At the SCAN0 level, ordered Cs0.25Rb0.25K0.5CaP (I4mm) shows a calculated smallest direct gap of 3.427 eV.

Experimentally, unstrained Cu2ZnSiS4 (wurtz-stannite, Pmn21) has a smallest direct gap of 3.32 eV (300 K). At the GGA-PBEsol level, wurtz-stannite copper zinc silicon sulfide (-0.75% uniaxial strain along [001]) shows a calculated smallest direct gap of 1.394 eV.

According to r²SCAN+D3(BJ), LaFCl2 (P63/mmc) (+0.8% biaxial strain in the (0001) plane) (remark: doubtful: two programs disagree under rev-vdW-DF2) has a calculated smallest direct gap of 4.756 eV.

At the HSE06+D3(BJ) level, Ge2H2Cl4 (P21/c) shows a calculated smallest direct gap of 5.422 eV.

At the PBEsol0 level, C8H4Cl2N2 (C2/c) (at 2 GPa) shows a calculated smallest direct gap of 4.096 eV.

According to non-SCC DFTB+LJ (tight binding), C11H7N (P21) (at 6 GPa) has a calculated smallest direct gap of 3.122 eV.

Experimentally, Bi2S3 (Pnma) has a smallest direct gap of 1.7 eV (electrodeposited film). At the HSE06+D3(BJ) level, stibnite-type bismuth(III) sulfide (-3% uniaxial strain along [001], other dimensions held) shows a calculated smallest direct gap of 1.940 eV.

At the M06-HF level, CuAsN2 (I-42d) shows a calculated smallest direct gap of 9.499 eV.

According to MN12-SX, Y4LaIn3O12 (P-1) has a calculated smallest direct gap of 3.734 eV.

According to B3PW91, ordered Si0.5Sn0.5 (P63mc) (+3% biaxial strain in the (0001) plane) has a calculated smallest direct gap of 0.690 eV.

According to HSE06+D3(BJ), C4H6O (C2/c) has a calculated smallest direct gap of 5.240 eV.

At the HSE level, RbCoC4O4 (I-4) (on the lattice of CsCoC4O4) shows a calculated smallest direct gap of 5.069 eV.

According to LDA, C11H17NO3 (P1) (-1.5% uniaxial strain along [001]) has a calculated smallest direct gap of 4.152 eV.

At the r²SCAN0 level, B6NP4As (P3m1) (at 5 GPa) shows a calculated smallest direct gap of 1.942 eV.

At the r²SCAN+rVV10 level, the Li-Th-Bi compound Li2ThBi2 (P-3m1) (at 3 GPa) shows a calculated smallest direct gap of 1.079 eV.

According to GGA-PBEsol, Hf4N2O5 (I4cm) (remark: doubtful: two programs disagree under PBEsol) has a calculated smallest direct gap of 2.824 eV.

According to DD-r²SCANH, the lanthanum silver gold oxide La2AgAuO4 (P-1) has a calculated smallest direct gap of 3.368 eV.

According to HSE, 3R-cuprous aluminate (+3% uniaxial strain along [1-100], other dimensions held) has a calculated smallest direct gap of 4.018 eV and an energy relative to the unstrained structure of 6.856 meV/atom.

At the BLYP level, In2Ga2SnO8 (C2/m) shows a calculated smallest direct gap of 1.534 eV.

According to HSE, ordered Hg0.5Cd0.5Se0.5Te0.5 (P3m1) (-1.2% uniaxial strain along [1-100]) has a calculated smallest direct gap of 0.161 eV.

At the HSEsol level, GeSi5 (P3m1) (on the lattice of SnSi5) shows a calculated smallest direct gap of 1.223 eV.

When unstrained Ru2Si3 (tetragonal, P-4c2) is measured, the band gap is 0.44 eV (high-temperature phase, above 1200 K, high-temperature resistivity). At the SCAN+rVV10 level, Ru2Si3 (P-4c2) (on the lattice of Pt2Si3) shows a calculated smallest direct gap of 0.182 eV.

At the GGA-PBEsol level, the niobium vanadium oxide Nb3VO10 (Pm) shows a calculated smallest direct gap of 1.854 eV.

According to r²SCAN, Ga2AlN2P (Imm2) (+1% biaxial strain in the (010) plane, other dimensions held) has a calculated smallest direct gap of 0.663 eV.

Experimentally, Y2O3 (Ia-3) has a band gap of 5.6 eV (approximate value). At the GGA-PBEsol level, Y2O3 (Pbca) shows a calculated smallest direct gap of 4.546 eV.

According to SCAN, Sr3Sb2P (P-62m) (+3.6% shear strain between [1-100] and [11-20]) (remark: doubtful: the gap is so narrow that the bands may be crossed or inverted) has a calculated smallest direct gap of 1.072 eV.

At the HSE level, Na2ZnBr4 (Cmmm) (+2% biaxial strain in the (001) plane) shows a calculated smallest direct gap of 4.450 eV, an energy relative to the unstrained structure of 1.598 meV/atom and a ⟨σ∥⟩ (tension positive) of 0.573 GPa.

At the r²SCAN level, Sb3P5O14 (P-1) shows a calculated smallest direct gap of 3.034 eV.

At the DD-RSH-CAM level, ordered Cs2Rb2Zn0.5Hg0.5Bi2 (C2/m) (at 1.5 GPa) shows a calculated smallest direct gap of 1.530 eV.

In experiments on unstrained Y2SiO5 (C2/c), the optical gap is 6.69 eV (8 K). At the CAM-B3LYP level, X2 phase YSO (+1% biaxial strain in the (010) plane) shows a calculated smallest direct gap of 9.625 eV.

In the lab, Mg2SnS4 (orthorhombic, Pnma) shows a band gap of 2.05 eV (approximate). At the GLLB-SC level, the magnesium tin sulfide Mg2SnS4 (I-42m) shows a calculated smallest direct gap of 4.615 eV.

According to rev-vdW-DF2, Sr10N4SeS3 (P1) (-3% biaxial strain in the (010) plane) has a calculated smallest direct gap of 0.934 eV.